Calculated properties

HSE06 gives an ordered Ga₀.₇₅Al₀.₂₅P₀.₅Sb₀.₅(112̄0) slab (space group P3m1, no. 156) (6.1 Å slab) a theoretical E_gap of 1.0 eV. PBEsol+DMFT predicts that Co₃Pd (space group P6₃/mmc, no. 194) has a theoretical E_gap of 0.0 eV. HSE06+D3 gives a sheet of ordered Zr₀.₇₅Ti₀.₂₅S₂ (space group R3̄m, no. 166) (2 layers thick) a theoretical E_gap of 1.4 eV. r²SCAN gives the (100) surface of MnRh2Sb (space group I4/mmm) (6.1 Å film) a theoretical E_gap of 0.0 eV. HSE06 gives La₆PtSe₅ (space group C2/m, no. 12) a theoretical E_gap of 0.0 eV. SG4 predicts that a Co₂La₆Pd(112̄0) slab (space group P3̄1m, no. 162) (13.9 Å slab) has a theoretical E_gap of 0.0 eV. HSE06 gives Li₂Na₂NpO₅ (space group Cm, no. 8) a theoretical E_gap of 4.0 eV. HSE06 gives ordered AlP₀.₂₅As₀.₂₅Sb₀.₅ (space group Amm2, no. 38) a theoretical E_gap of 1.3 eV. HSE06 gives a Ga₂Ni₅Sb(100) slab (space group I4/mmm, no. 139) (3.7 Å slab) a theoretical E_gap of 0.0 eV. HSE06+D3(BJ) predicts that a sheet of NiSe2 (space group P-3m1) (2 layers) has a theoretical E_gap of 0.0 eV. HISS predicts that a sheet of ClScSe (space group Pmmn, no. 59) (3 layers thick) has a theoretical E_gap of 2.8 eV. HSE06 predicts that a Ge₂Hf(0001) slab (space group P6₂22, no. 180) (21.0 Å slab) has a theoretical E_gap of 0.0 eV. As measured, bulk Ge2Hf (Cmcm) has a band gap of 0 eV (a metal, no gap). rev-vdW-DF2 gives demicheleite-(Cl) (BiSCl) (space group Pnma) a theoretical E_gap of 1.8 eV. When it is measured, the band gap is 1.9 eV (powder). HSE06+D3(BJ) predicts that a sheet of ordered Zr₀.₅Ti₀.₅SeTe (space group P2/m, no. 10) (3 layers thick) has a theoretical E_gap of 0.0 eV. r²SCAN predicts that an AgAsBaTe₃(110) slab (space group P2₁/m, no. 11) (7.8 Å slab) has a theoretical E_gap of 1.0 eV. TPSSh gives Ru4Si3Ge3 (space group C222) a theoretical E_gap of 0.8 eV. PBEsol+DMFT gives ordered Ta₀.₇₅Nb₀.₂₅B (space group Pm3̄m, no. 221) a theoretical E_gap of 0.0 eV. r2SCAN+D3(BJ) predicts that a CuGeP₂(110) slab (space group I4̄2d, no. 122) (7.5 Å slab) has a theoretical E_gap of 0.0 eV. HISS gives an Al₂Sc(101̄0) slab (space group P6₃/mmc, no. 194) (4.6 Å slab) a theoretical E_gap of 0.0 eV. In the lab, bulk Al2Sc (C15 (Cu2Mg type), Fd-3m) shows a band gap of 0 eV (a metal, no gap). r2SCAN+SOC predicts that a Ge₃NbSiTi(100) slab (space group C2, no. 5) (4.3 Å slab) has a theoretical E_gap of 0.0 eV. HSE06 gives a (100) film of InScZr (~8 Å thick, outermost In replaced by Tl) a theoretical E_gap of 0.0 eV. HSE06 predicts that an Ag₄AuIn(112̄0) slab (space group P3m1, no. 156) (5.9 Å slab) has a theoretical E_gap of 0.0 eV. rMS-RPBEl predicts that Mo₂RuTi₂ (space group I4/mmm, no. 139) has a theoretical E_gap of 0.0 eV. r²SCAN gives a CN₂Nb₃(001) slab (space group Immm, no. 71) (9.4 Å slab) a theoretical E_gap of 0.0 eV.